Simulation summary

Formula  Symmetry  Case  experiment  Functional  Result
chalcopyrite copper gallium sulfide  -  -  volume 18.75 Å³/atom (diffraction)  HSE06  volume 19 Å3/atom
Cu7Ge  Fm-3m, No. 225  -  -  r2SCAN  volume 12 Å3/atom
AgYSrS3  C2/m, No. 12  -  -  r2SCAN  calculated electronic band gap 1.2 eV
Al2HgLi2S5(501) surface  C2221, No. 20  -  -  r2SCAN  E_surf 0.6 J/m2
YMoN2  Pnma  -  -  r2SCAN  mass per unit volume 7.36 g/cm3; E_hull (compound itself excluded from the hull) -57 meV atom⁻¹; cohesive energy 6.14 eV per atom; electronic density of states at the Fermi level N(EF) 0.08 per eV per atom
NbGaPb2O6(01-12) surface  R3, No. 146  -  -  r2SCAN  E_surf 0.9 J/m2
Al2Sr2O5  Ima2, No. 46  -  -  r2SCAN  mass per unit volume 4.59 g/cm3; E_hull (compound itself excluded from the hull) 52 meV atom⁻¹; cohesive energy 5.99 eV per atom
Ba4C7  I-42d, No. 122  -  -  HSE06  calculated direct gap Eg^dir 1.49 eV
Zr7Ba2O16  P-31c, No. 163  -  -  r2SCAN  mass per unit volume 5.89 g/cm3; E_hull (compound itself excluded from the hull) 34 meV atom⁻¹; cohesive energy 7.21 eV per atom
copper(II) hydrogen sulfate  P21/c, No. 14  -  -  PBEsol  calculated electronic band gap 0.7 eV
Ti16Sr15N32  P4mm, No. 99  -  -  r2SCAN  volume 15 Å3/atom
MgHgTe2  I-42d  start: HSE06  -  G₀W₀@HSE06 with spin-orbit coupling  calculated electronic band gap 1.8 eV
Hg3As2Se6  I-43m  -  -  r2SCAN+rVV10  formation energy per atom -0.2 eV per atom
AuNb2N  Cmcm, No. 63  -  -  PBEsol  mass per unit volume 11.75 g/cm3; E_hull (compound itself excluded from the hull) 24 meV atom⁻¹; electronic density of states at the Fermi level N(EF) 0.53 per eV per atom
La2SiSb  Cmcm, No. 63  -  -  r2SCAN  bulk modulus B 54 GPa
Ir4LaCsGe2Si2  P4/mmm, No. 123  -  -  PBEsol  G-modulus 50 GPa; tensile modulus 121 GPa